r2SCAN predicts that CrOsO5 (space group C2/c, #15) has a maximum spin magnetic moment on a single atom of 1.680 μ_B.

PBE+U gives K2NaMn2O4 (space group Fddd, #70) an enthalpy of formation of -1.76 eV per atom.

r2SCAN gives In7AlN8 (space group Pm) (+1% biaxial strain in the (001) plane, other dimensions held) a ΔE vs. the undeformed cell of 2.802 meV/atom and a half-trace of the in-plane stress tensor (compression negative) of 3.290 GPa.

r²SCAN+D4 gives rock-salt LiCl (space group Fm-3m) a cell volume per atom of 16.4 A^3/atom. In the lab, it shows a volume of 17.00 Å³/atom (diffraction).